Simulation summary

formula & symmetry & system & theory & result & experiment \\
\hline
Na3MnH6 & R-3 & - & HSE06 & lattice constant a 5.379 Å; cell parameter along the c axis 12.87 Å; mass per unit volume 2.007 g/cc; average distance from each atom to its closest neighbor 1.847 Å; shortest bond length from Na to its first coordination sphere 2.191 Å; maximum first-shell bond length around sodium 3.058 Å & - \\
ordered Sn₀.₅Ge₀.₅ & Pmna & - & r²SCAN & lattice constant a 4.315 Å; unit-cell edge length b 8.719 Å; cell parameter along the c axis 6.102 Å; mass per unit volume 5.536 g/cc; average distance from each atom to its closest neighbor 2.570 Å; average distance from Sn to its 4 nearest neighbors 2.760 Å & - \\
orthorhombic NiGe & Pnma & - & r²SCAN & lattice constant a 5.284 Å; unit-cell edge length b 3.464 Å; cell parameter along the c axis 5.811 Å; mass per unit volume 8.201 g/cc; average distance from each atom to its closest neighbor 2.324 Å; shortest bond length from Ni to its first coordination sphere 2.324 Å & a = 5.381, b = 3.428, c = 5.811 Å (diffraction, on the paper's own axes) \\
TlHgInCl₆ & P312 & - & HSE06 & lattice constant a 6.808 Å; cell parameter along the c axis 7.118 Å; mass per unit volume 4.257 g/cc; average distance from each atom to its closest neighbor 2.634 Å & - \\
Co₂PdSn₄ & R3̄m & +2.25% biaxial strain in the (0001) plane & r²SCAN & lattice constant a 4.173 Å; cell parameter along the c axis 26.85 Å; mass per unit volume 8.603 g/cc; average distance from each atom to its closest neighbor 2.631 Å; shortest bond length from Pd to its first coordination sphere 2.644 Å; maximum first-shell bond length around palladium 2.795 Å & - \\
SrOBr & C2/m & - & r2SCAN+D3(BJ) & lattice constant a 6.599 Å; unit-cell edge length b 4.857 Å; cell parameter along the c axis 9.159 Å; mass per unit volume 4.163 g/cc; average distance from each atom to its closest neighbor 2.337 Å; lattice parameter β (conventional cell) 93.97 degrees & - \\
InGa2N2As & Imm2 & - & r²SCAN & lattice constant a 3.489 Å; unit-cell edge length b 3.629 Å; cell parameter along the c axis 15.13 Å; mass per unit volume 6.192 g/cc; average distance from each atom to its closest neighbor 2.103 Å; average distance from As to its 4 nearest neighbors 2.460 Å & - \\
Hf₃ZrTi₂Au₃Cu₃ & Cmm2 & +1.2% uniaxial strain along [001] & r²SCAN & lattice constant a 4.694 Å; unit-cell edge length b 14.08 Å; cell parameter along the c axis 6.292 Å; mass per unit volume 12.01 g/cc; average distance from each atom to its closest neighbor 2.738 Å; shortest bond length from Hf to its first coordination sphere 2.748 Å & - \\
MgScPdIn & F4̄3m & - & r²SCAN & lattice constant a 6.740 Å; mass per unit volume 6.303 g/cc; average distance from each atom to its closest neighbor 2.918 Å & - \\
4H-ZnS & P63mc & +1.2% uniaxial strain along [11-20] & r²SCAN & lattice constant a 3.806 Å; cell parameter along the c axis 12.44 Å; mass per unit volume 4.113 g/cc; average distance from each atom to its closest neighbor 2.334 Å; shortest bond length from S to its first coordination sphere 2.334 Å; maximum first-shell bond length around sulfur 2.341 Å & unstrained ZnS (4H, P63mc): a = 3.82, c = 12.48 Å; unstrained ZnS (β, hexagonal 6mm, P63mc): density 4.1 g/cm³ (single crystal) \\
Ca₃SeC₃ & P6̄m2 & -1% biaxial strain in the (0001) plane & HSE06 & lattice constant a 4.044 Å; cell parameter along the c axis 9.271 Å; mass per unit volume 2.976 g/cc; average distance from each atom to its closest neighbor 2.116 Å; shortest bond length from C to its first coordination sphere 1.325 Å; maximum first-shell bond length around carbon 1.325 Å & - \\
LiSrZnF6 & P312 & +0.75% biaxial strain in the (0001) plane & r²SCAN & lattice constant a 5.172 Å; cell parameter along the c axis 5.194 Å; mass per unit volume 3.781 g/cc; average distance from each atom to its closest neighbor 2.002 Å; shortest bond length from Li to its first coordination sphere 2.002 Å; maximum first-shell bond length around lithium 2.002 Å & - \\
CdHg₅S₄Te₂ & P3m1 & +1% uniaxial strain along [11-20] & r²SCAN & lattice constant a 4.330 Å; cell parameter along the c axis 21.24 Å; mass per unit volume 7.159 g/cc; average distance from each atom to its closest neighbor 2.626 Å; shortest bond length from Hg to its first coordination sphere 2.548 Å; maximum first-shell bond length around mercury 2.853 Å & - \\
In6P3AsSb2 & P3m1 & -1% uniaxial strain along [1-100] & r²SCAN & lattice constant a 4.322 Å; cell parameter along the c axis 21.44 Å; mass per unit volume 5.231 g/cc; average distance from each atom to its closest neighbor 2.611 Å; shortest bond length from In to its first coordination sphere 2.550 Å; maximum first-shell bond length around indium 2.829 Å & - \\
Ga₃AlPAs₃ & P3m1 & +1% biaxial strain in the (0001) plane & HSE06 & lattice constant a 4.008 Å; cell parameter along the c axis 13.02 Å; mass per unit volume 4.507 g/cc; average distance from each atom to its closest neighbor 2.435 Å; shortest bond length from Al to its first coordination sphere 2.455 Å; maximum first-shell bond length around aluminum 2.469 Å & - \\
Y₃Sb₂Te & P3̄m1 & - & PBEsol & lattice constant a 4.325 Å; cell parameter along the c axis 10.56 Å; mass per unit volume 6.188 g/cc; average distance from each atom to its closest neighbor 3.032 Å & - \\